Simulation summary

TaCoIrAl (Pmmm) by DFT (PBEsol) (remark: without LO-TO splitting) → highest phonon wavenumber at q = 0 (without LO–TO splitting) 360 1/cm
Ga3GeCN3 (Pm, no. 6), external pressure of 4.5 GPa by DFT (PBEsol) → minimum optical phonon frequency ω_min at the Γ point (imaginary modes negative) 136.1 1/cm, average electronic part of the relative permittivity 6.283, mean long-wavelength refractive index 2.507
TaN (P-62m, no. 189), external pressure of 8 GPa by DFT (PBEsol) (remark: without LO-TO splitting) → highest phonon wavenumber at q = 0 (without LO–TO splitting) 734 1/cm
MgCdZnO3 (P3m1, no. 156), uniaxial [1-100] strain of -0.75% by DFT (PBEsol) → cell volume per atom 13.2 Å^3/atom
Au2Cu (I4/mmm, no. 139) by MACE-MPA-0 (machine-learned potential) → minimum optical phonon frequency ω_min at the Γ point (imaginary modes negative) 64.41 1/cm
ordered Mg0.25Cd0.5Zn0.25 (Fm-3m, no. 225) by DFT (PBEsol) → DOS within ~0.2 eV of E_F 0.317 states/eV per atom, average Fermi velocity 14.19 10⁵ m/s
HfGeO4 (Cmmm, no. 65) by hybrid DFT (HSE06) → cell volume per atom 10.8 Å^3/atom [expt.: HfGeO4 (I41/a): volume = 10.34 Å³/atom (diffraction)]
Zn4AsPN6 (Cm, no. 8) by DFT (r2SCAN) → unit cell dimension a 5.510 Å, b-axis lattice constant 9.457 Å, c 5.046 Å, ρ 5.702 g/cm3, mean nearest-neighbour distance 1.795 Å, conventional unit-cell parameter β 90.32 deg
K4ZnSb2 (R-3m, no. 166) by PET-OMAD-S+D3(BJ) (machine-learned potential) → C44 2.62 GPa, ν_H 0.358, longitudinal wave speed c_L in a polycrystal 2.771 km s⁻¹, isotropic aggregate V_S 1.303 km s⁻¹, θ_D from elastic constants 129.4 K
Si2CGe (R3m, no. 160) by DFT (PBEsol) → computed bandgap 0.00 eV
Cs2Ba2AsSb (P4mm, no. 99) by PET-OMAD-S (machine-learned potential) (remark: without LO-TO splitting) → highest phonon wavenumber at q = 0 (without LO–TO splitting) 119 1/cm
zircon-type YVO4 by PBEsol+U → computed bandgap 3.04 eV [expt.: band gap = 3.8 eV (zircon, single crystal, optical absorption and reflectance)]
Au2CdZn3AlGaS8 (P1, no. 1) by MACE-MPA-0 (machine-learned potential) → G_VRH 21.24 GPa, E_VRH 55.40 GPa, ν_H 0.304, longitudinal wave speed c_L in a polycrystal 3.883 km s⁻¹, isotropic aggregate V_S 2.060 km s⁻¹, θ_D from elastic constants 245.0 K
Be2Cd3STe4 (Imm2, no. 44) by HSE12s → computed bandgap 1.84 eV
Rb2AcYTe4 (P2/m, no. 10) by SevenNet-l3i5 (machine-learned potential) → G_VRH 10.83 GPa, E_VRH 27.89 GPa, ν_H 0.288, longitudinal wave speed c_L in a polycrystal 2.701 km s⁻¹, isotropic aggregate V_S 1.475 km s⁻¹, θ_D from elastic constants 141.4 K
alpha-SnS (Pnma), +3% biaxial strain in the (100) plane, other dimensions held by GW (G0W0 from HSE06) (remark: doubtful: the result may owe much to the strain of another method's geometry) → computed bandgap 1.95 eV [expt.: unstrained SnS (orthorhombic (GeS-type, Pnma)): band gap = 1.16 eV (single crystal, 20 K, x-polarised optical absorption)]